DFT results

Calculations on SrGa3Al (space group No. 107) with optB88-vdW yield a calculated band gap of 0.00 eV.

Calculations on VRu3 (space group Pm-3m) with MACE-MPA-0 (machine-learned potential) yield a Poisson's ratio (Hill average) of 0.312, a longitudinal speed of sound in a polycrystal of 6.221 km/s, a transverse speed of sound in a polycrystal of 3.249 km/s and an elastic Debye temperature of 451.3 K.

With r2SCAN, we obtain for ordered Ga0.5In0.5O (space group No. 166) a density of states within about 0.4 eV of the Fermi level of 0.111 states/eV per atom.

With PET-OMat-S (machine-learned potential), we obtain for Zr4RhFe (space group I422) a volume of 19.4 Å³/atom.

With BEEF-vdW, we obtain for ordered In2Se0.5S0.5 (space group No. 166) (2/2 SL) (remark: doubtful: it includes the strain energy of another functional's geometry) an energy of formation of -0.31 eV/atom.

With HSE06, we obtain for MgCdZn2Se4 (space group No. 25) a hole mass (harmonic mean over directions) of 0.396 m_e.

Calculations on CeSnO4 (space group No. 123) (1/1 SL) with r2SCAN (remark: doubtful) yield a hole mass (harmonic mean over directions) of 1.395 m_e.

Calculations on a 2D form of scandium sesquiselenide (Sc2Se3) with LDA yield an energy of formation of -1.67 eV/atom.

With HSE06, we obtain for CsRbAg2Cd2Se4 (space group No. 115) (2/2 SL) a density of 5.583 g/cm³, a mean distance to the nearest neighbour of 2.946 Å, a lattice constant a of 4.419 Å, a lattice constant c of 29.70 Å, a mean distance from Cs to its 8 nearest neighbours of 3.795 Å and a mean distance from Rb to its 8 nearest neighbours of 3.717 Å.

With r2SCAN, we obtain for Ni3Pd3Sn2 (space group P21/m) (2 + 2 superlattice) a volume of 14.5 Å³/atom.

Calculations on Sr2LiAgIn4Sn2 (space group Amm2) (1 + 1 superlattice) with PET-OMat-S (machine-learned potential) yield a bulk modulus of 35 GPa.

Calculations on HfRh2AsP (space group No. 156) (3/3 SL) with r2SCAN yield a density of 9.980 g/cm³, a mean distance to the nearest neighbour of 2.426 Å, a lattice constant a of 3.938 Å, a lattice constant c of 18.22 Å, a mean distance from P to its 7 nearest neighbours of 2.500 Å and a mean distance from As to its 7 nearest neighbours of 2.555 Å.

With r²SCAN+D3(BJ), we obtain for HfSnS4 (space group No. 12) a density of 5.162 g/cm³, a mean distance to the nearest neighbour of 2.542 Å, a lattice constant a of 13.35 Å, a lattice constant b of 3.630 Å, a lattice constant c of 6.360 Å and a β of the conventional cell of 117.4 °.

With r2SCAN, we obtain for ordered Ba0.5Sr0.5C2 (space group No. 12) (2/2 SL) an energy of formation of -0.19 eV/atom.

With r2SCAN, we obtain for Cd3MgSe2S2 (space group R3m) (4 + 4 superlattice) a calculated band gap of 1.22 eV.

As measured, AgBr (Fm-3m) has a volume of 24.07 Å³/atom (diffraction). Calculations on rock salt silver monobromide (space group No. 225) with PET-OMat-S+D3(BJ) (machine-learned potential) yield a volume of 23.5 Å³/atom.

With PBEsol, we obtain for LuNiAl2 (space group No. 63) an energy of formation of -0.65 eV/atom.

In the lab, CaMoO4 (I41/a) shows a formation enthalpy of -1541.4 kJ/mol (single crystal, 298 K). Calculations on scheelite-type calcium molybdenum oxide with PBEsol yield an energy of formation of -2.63 eV/atom.

With PET-OMat-S (machine-learned potential), we obtain for NaLiLaBiSe4 (space group No. 6) (2/2 SL) an energy of formation of -1.23 eV/atom.

Calculations on HfTiNi3CuGa2 (space group No. 156) (1/1 SL) with r2SCAN yield a volume of 13.8 Å³/atom.

Calculations on MnP-type zirconium monotelluride (space group No. 62) with r2SCAN yield a density of states within about 0.4 eV of the Fermi level of 0.444 states/eV per atom.

Experiment gives SrAuBi (P63/mmc) a volume of 28.80 Å³/atom (diffraction). With SevenNet-0 (machine-learned potential), we obtain for SrAuBi (space group No. 186) (remark: doubtful) a volume of 31.0 Å³/atom.

With r²SCAN+D3(BJ), we obtain for Cd2ScN (space group No. 166) a density of states within about 0.4 eV of the Fermi level of 0.548 states/eV per atom.

Calculations on NaRhSe2 (space group R-3m) with PET-OMat-S (machine-learned potential) yield an elastic constant C44 of 19.27 GPa, a Poisson's ratio (Hill average) of 0.292, a longitudinal speed of sound in a polycrystal of 3.940 km/s, a transverse speed of sound in a polycrystal of 2.135 km/s and an elastic Debye temperature of 257.4 K.